{"compound": "lithium carbodiimide (Li₂CN₂)", "space_group": "#139", "system": "+1.5% biaxial strain in the (001) plane", "method": "r2SCAN", "conduction-band effective mass [mₑ]": 0.75}
{"compound": "aluminum (Al)", "system": "-1% uniaxial strain along [001]", "method": "PBEsol", "average volume per atom [Å³ per atom]": 16, "experiment": "unstrained Al (Fm-3m): volume = 16.60 Å³/atom (diffraction)"}